Simulation summary

## MoSSe, two-dimensional (2D) nanosheet
r2SCAN results
remark: doubtful
valence band maximum below the vacuum level: 5.45 eV

## SnAsSe3, two-dimensional (2D) nanosheet
PBEsol results
calculated VBM–CBM gap: 0.65 eV

## CaLaSn2O6 [R32]
SevenNet-l3i5 (machine-learned potential) results
wavenumber of the lowest-lying optical phonon at the Brillouin zone centre (negative if imaginary): -119.4 cm^-1

## SnSi11 [Cm]
HSE06@PBE results
calculated VBM–CBM gap: 0.71 eV

## LuTaPtZn [P4mm]
LAK results
mean density of states in a window of roughly ±0.2 eV centred on E_F: 0.613 states/eV per atom
mean Fermi speed: 4.124 10⁵ m/s

## ZnMgSe2 [R3m]
PBE results
remark: without LO-TO splitting
highest phonon wavenumber at q = 0 (without LO–TO splitting): 283 cm^-1

## K10N3I [P-6m2]
PW91 results
G_H: 5.30 GPa
polycrystalline Young's modulus (Hill): 14.14 GPa
elastic stiffness constant C11: 22.47 GPa
elastic stiffness constant C12: 12.63 GPa
elastic stiffness constant C13: 7.09 GPa
elastic stiffness constant C33: 29.74 GPa

## ZnPdLa2 [P4/mmm]
BLYP results
ΔH_f: -0.59 eV per atom

## CrMo3N4 [P-6m2], -0.8% (0001) biaxial strain
PBE results
calculated VBM–CBM gap: 0.00 eV

## InAgLi2 [F-43m]
r2SCAN results
mean density of states in a window of roughly ±0.2 eV centred on E_F: 0.309 states/eV per atom
mean Fermi speed: 10.83 10⁵ m/s

## Na2H2SbCl [Pm], at p = 2 GPa
HSE06@PBE results
calculated VBM–CBM gap: 1.04 eV

## MoNb3N4 [Pmm2], under uniaxial strain of +4.5% in the [010] direction, other dimensions fixed
r2SCAN results
mean density of states in a window of roughly ±0.2 eV centred on E_F: 0.304 states/eV per atom
E_strained − E_unstrained: 48.47 meV/atom
uniaxial stress (tension positive): 31.23 GPa

## corundum V2O3 [R-3c], -2.4% uniaxial strain along [0001]
MACE-MPA-0 (machine-learned potential) results
remark: doubtful: it relaxed to a cell whose proportions differ from the given one's by over 8%
atomic volume: 10.6 A^3/atom
expt.: unstrained V2O3 (R-3c): volume 9.91 Å³/atom (diffraction)

## tungsten dioxide (WO2) [Pa-3], constrained to the SnO2 lattice
PET-OMAD-S (machine-learned potential) results
incompressibility: 210 GPa

## TiZrHf2O8 [Pm]
PBEsol results
remark: doubtful
m_e*: 3.17 m0

## orthorhombic La-123, +3% axial strain in the [001] direction
PBEsol results
longest La–neighbour distance in the first coordination sphere: 2.502 Å

## BiSbSeTe2 [C2/m], +1.5% biaxial strain in the (100) plane
HSE06 results
remark: doubtful: the step to a band edge, which was taken from another method's bands, may not hold here
calculated VBM–CBM gap: 0.00 eV

## WMoNa4O8 [F-43m], under uniaxial strain of +2.4% in the [110] direction, other dimensions fixed
MACE-MPA-0 (machine-learned potential) results
E_strained − E_unstrained: 2.015 meV/atom
uniaxial stress (tension positive): 1.800 GPa

## AlSc3Y3N7 [R3m]
PET-OMat-S (machine-learned potential) results
G_H: 113.5 GPa
polycrystalline Young's modulus (Hill): 279.7 GPa
elastic stiffness constant C11: 327.3 GPa
elastic stiffness constant C12: 111.1 GPa
elastic stiffness constant C13: 80.68 GPa
elastic stiffness constant C33: 370.0 GPa

## NbTaLiKO6 [R3]
LDA results
atomic volume: 11.8 A^3/atom

## cubic boron antimonide
LDA results
atomic volume: 17.5 A^3/atom

## tetragonal SZO
MACE-MPA-0+D3(BJ) (machine-learned potential) results
ΔH_f: -3.48 eV per atom
expt.: SrZrO3 (Pnma): formation enthalpy -422.6 kcal/mol, or -3.665 eV/atom (298 K)

## K5Cl4I [R-3m]
PBEsol results
m_e*: 0.42 m0

## Fe6LiGe4 [R-3m], +1.5% (0001) biaxial strain
PBEsol results
remark: doubtful: the average over energy may be far from the value at the Fermi level itself, and can even change the other way
mean density of states in a window of roughly ±0.4 eV centred on E_F: 0.780 states/eV per atom
spin polarisation of the electronic states near the Fermi level: -44.93 %